## Cs2AgPBr6 in P4/mmm
SevenNet-l3i5 (machine-learned potential) results
single-crystal elastic constant C44: 8.27 GPa
Poisson's ratio ν_H in the Hill approximation: 0.274
v_L (polycrystal): 2.945 km/s
polycrystalline shear wave velocity: 1.643 km/s
elastic Debye temperature θ_D: 169.6 K

## MoP in I41md, on the lattice of TaP
PET-OMat-S (machine-learned potential) results
single-crystal elastic constant C44: 88.20 GPa
Poisson's ratio ν_H in the Hill approximation: 0.236
v_L (polycrystal): 6.185 km/s
polycrystalline shear wave velocity: 3.635 km/s
elastic Debye temperature θ_D: 476.7 K
expt.: unstrained MoP (hexagonal WC-type, P-6m2): Debye temperature 573 K (single crystal, calorimetric, specific heat)

## TaMn2B6 in P6/mmm
MACE-MPA-0 (machine-learned potential) results
single-crystal elastic constant C44: 171.3 GPa

## NiGa2Te4 in P-42m
PET-OMat-S (machine-learned potential) results
single-crystal elastic constant C44: 15.07 GPa
maximum zone-centre vibrational frequency of the computational cell: 213.6 cm⁻¹
Poisson's ratio ν_H in the Hill approximation: 0.333
v_L (polycrystal): 2.848 km/s
polycrystalline shear wave velocity: 1.425 km/s
elastic Debye temperature θ_D: 153.7 K

## Ag3Hg in Pm-3m, at the lattice parameters of Ti3Hg
PBEsol results
single-crystal elastic constant C44: 52.71 GPa
Poisson's ratio ν_H in the Hill approximation: 0.386
v_L (polycrystal): 3.762 km/s
polycrystalline shear wave velocity: 1.623 km/s
elastic Debye temperature θ_D: 212.5 K

## magnesium germanium nitride in P3m1
PBE results
single-crystal elastic constant C44: 55.61 GPa
Poisson's ratio ν_H in the Hill approximation: 0.268
v_L (polycrystal): 7.249 km/s
polycrystalline shear wave velocity: 4.081 km/s
elastic Debye temperature θ_D: 585.5 K

## Lu2Zr2O7 pyrochlore
PBEsol results
single-crystal elastic constant C44: 83.07 GPa

## ordered Sn0.3Ge0.7 in R3m
GFN1-xTB (tight binding) results
single-crystal elastic constant C44: 23.38 GPa
Poisson's ratio ν_H in the Hill approximation: 0.335
theoretical Vickers hardness (H_v, empirical model): 3.640 GPa
v_L (polycrystal): 4.240 km/s
polycrystalline shear wave velocity: 2.114 km/s
elastic Debye temperature θ_D: 236.5 K

## Ag in Fm-3m
optB86b-vdW results
single-crystal elastic constant C44: 49.20 GPa
Poisson's ratio ν_H in the Hill approximation: 0.364
v_L (polycrystal): 3.789 km/s
polycrystalline shear wave velocity: 1.751 km/s
elastic Debye temperature θ_D: 227.9 K
expt.: C44 46 GPa (cubic, single crystal, 298 K), Poisson's ratio 0.367 (isotropic), longitudinal speed of sound 3.65 km/s (isotropic), transverse speed of sound 1590 m/s (from measured elastic properties), Debye temperature 212 K (from elastic constants)

## pyrophanite (manganese titanate) in R-3
SevenNet-0 (machine-learned potential) results
single-crystal elastic constant C44: 39.14 GPa
Poisson's ratio ν_H in the Hill approximation: 0.350
v_L (polycrystal): 6.920 km/s
polycrystalline shear wave velocity: 3.325 km/s
elastic Debye temperature θ_D: 496.7 K

## cubic PTO
PBEsol results
single-crystal elastic constant C44: 100.6 GPa
Poisson's ratio ν_H in the Hill approximation: 0.279
v_L (polycrystal): 6.209 km/s
polycrystalline shear wave velocity: 3.441 km/s
elastic Debye temperature θ_D: 497.6 K
expt.: C44 62 GPa (cubic paraelectric, 783 K); PbTiO3 (perovskite, P4mm): Poisson's ratio 0.2 (ceramic, approximate); PbTiO3 (P4mm): Debye temperature 337 K (polycrystal, calorimetric, specific heat)

## Cd3HgZn2Se6 in P3m1
Stillinger-Weber (force field) results
single-crystal elastic constant C44: 23.00 GPa
Poisson's ratio ν_H in the Hill approximation: 0.293
v_L (polycrystal): 3.943 km/s
polycrystalline shear wave velocity: 2.135 km/s
elastic Debye temperature θ_D: 239.6 K

## In5Al3P8 in R3m, R3m order with 25% unlike pairs
SevenNet-0 (machine-learned potential) results
single-crystal elastic constant C44: 25.34 GPa

## CoNi4Si10 in R-3m
MACE-MPA-0 (machine-learned potential) results
single-crystal elastic constant C44: 50.31 GPa
Poisson's ratio ν_H in the Hill approximation: 0.355
v_L (polycrystal): 7.210 km/s
polycrystalline shear wave velocity: 3.420 km/s
elastic Debye temperature θ_D: 483.0 K

## TiMn4Al8 in I4/mmm
MACE-MPA-0 (machine-learned potential) results
single-crystal elastic constant C44: 62.81 GPa

## T2-Ta5B2Si in I4/mcm
PET-OMat-S (machine-learned potential) results
single-crystal elastic constant C44: 192.2 GPa
Poisson's ratio ν_H in the Hill approximation: 0.212
v_L (polycrystal): 5.828 km/s
polycrystalline shear wave velocity: 3.522 km/s
elastic Debye temperature θ_D: 479.6 K

## NaSb3O9 in P6/mmm
PET-OMAD-S (machine-learned potential) results
single-crystal elastic constant C44: 24.10 GPa

## TaSiC2 in P63mc
PET-OMat-S (machine-learned potential) results
single-crystal elastic constant C44: 43.85 GPa
Poisson's ratio ν_H in the Hill approximation: 0.311
v_L (polycrystal): 6.197 km/s
polycrystalline shear wave velocity: 3.244 km/s
elastic Debye temperature θ_D: 466.8 K

## L12 Pd3Pt
PBE results
single-crystal elastic constant C44: 71.43 GPa
Poisson's ratio ν_H in the Hill approximation: 0.375
v_L (polycrystal): 4.303 km/s
polycrystalline shear wave velocity: 1.924 km/s
elastic Debye temperature θ_D: 260.2 K

## V6PN2 in P312
PET-OMAD-S (machine-learned potential) results
single-crystal elastic constant C44: 130.5 GPa

## ordered Sn0.2Si0.8C in R3m
PET-MAD-S 1.6 (machine-learned potential) results
single-crystal elastic constant C44: 122.7 GPa

## ScSi2TaO8 in I-4m2
SevenNet-l3i5 (machine-learned potential) results
single-crystal elastic constant C44: 94.14 GPa
Poisson's ratio ν_H in the Hill approximation: 0.310
v_L (polycrystal): 8.255 km/s
polycrystalline shear wave velocity: 4.330 km/s
elastic Debye temperature θ_D: 655.4 K

## L12 TaIr3 in Pm-3m
PBE results
single-crystal elastic constant C44: 262.2 GPa
Poisson's ratio ν_H in the Hill approximation: 0.235
v_L (polycrystal): 5.434 km/s
polycrystalline shear wave velocity: 3.200 km/s
elastic Debye temperature θ_D: 428.4 K

## VGeO4 in I41md
PET-OMat-S (machine-learned potential) results
single-crystal elastic constant C44: 124.8 GPa
Poisson's ratio ν_H in the Hill approximation: 0.272
v_L (polycrystal): 8.528 km/s
polycrystalline shear wave velocity: 4.772 km/s
elastic Debye temperature θ_D: 733.8 K